Crystal  Symmetry  System  Functional  Calculated band gap [eV]  experimental value
CrPI  -  2D slab  rSCAN  0.00  -
cubic perovskite CsPbCl3  -  -  hybrid DFT (HSE06)  2.61  -
HfSe2  -  2D slab, bilayer, parallel stacking, Se above subsurface Se  PBE+D3(BJ)  0.42  -
tetragonal TiSe2  I-42d  -  PBE0  2.45  TiSe2 (1T, normal state (1x1x1), P-3m1): band gap 0.08 eV (300 K, ARPES)
RbLiS  P4/nmm  -  HSE06@PBE  3.84  -
GeC  -  sheet, two layers, parallel, C over C  DFT-PBE  1.47  -
cubic LaAlO3  -  -  DFT-PBEsol  3.43  LaAlO3 (R-3c): band gap 5.6 eV (single crystal, optical measurement)
tetragonal SrTiO3  P4mm  -  GW (G₀W₀@PBE)  3.41  SrTiO3 (perovskite): band gap 3.2 eV (indirect, approximate)